First-principles data

According to PBE+D3(BJ), the Bi_Se defect (site 2 of 4) in ordered PtS0.4Se1.6 (P-3m1) (1 out of 32) has an electronic density of states near the Fermi level (within about 0.4 eV) of 0.255 states/eV per atom.

At the GGA-PBEsol level, the (11-20) surface of GaAlSb2 (R3m) (8.7 Å film) shows a VBM depth below vacuum of 4.72 eV.

At the r²SCAN level, hcp Cd (P63/mmc) shows an electronic density of states near the Fermi level (within about 0.4 eV) of 0.237 states/eV per atom.

According to LDA, the (110) surface of CoNiSi2 (Pmm2) (8.7 Å film) (remark: doubtful: it includes the strain energy of another functional's geometry) has a surface energy σ of 1.61 J m-2.

At the r2SCAN+D4 level, AsGa2In2Sb3 (P1) shows a computed HOMO-LUMO gap of 0.000 eV.

According to HSE06@PBE, AgBiP2Se6 (R-3) has a computed energy gap of 1.98 eV. In experiments on it, the band gap is 1.6 eV (an indirect gap, at 20 K, by optical transmission, on a thin flake).

At the MACE-MPA-0 (machine-learned potential) level, MnO6Sr2Ti (P4/mmm) shows a V/N of 11.9 Å^3/atom.

At the LDA level, a (100) film of VO2 (about 11 Å thick, with Se for the outermost O) shows a magnetic moment per atom of 0.34 Bohr magnetons per atom.

At the GGA-PBE level, the Cl_S defect in a sheet of tungsten(IV) sulfide (1 out of 24) (remark: doubtful) shows an electron work function of 3.97 eV.

According to GGA-PBEsol, the (100) surface plane of Au3CuSn4 (C2/m) (film 16.1 angstroms in thickness) has an electron work function of 4.61 eV.

According to GGA-PBE, the (110) surface of TiFeB2 (Pmn21) (8.0 Å film) (remark: not the ground state) has a magnetic moment per atom of 0.18 Bohr magnetons per atom.

At the GGA-PBE level, carborundum (P3m1) shows a ΔE_f of -0.04 eV atom⁻¹. Experimentally, SiC (phase not stated) has a formation enthalpy of -15 kcal/mol (298 K).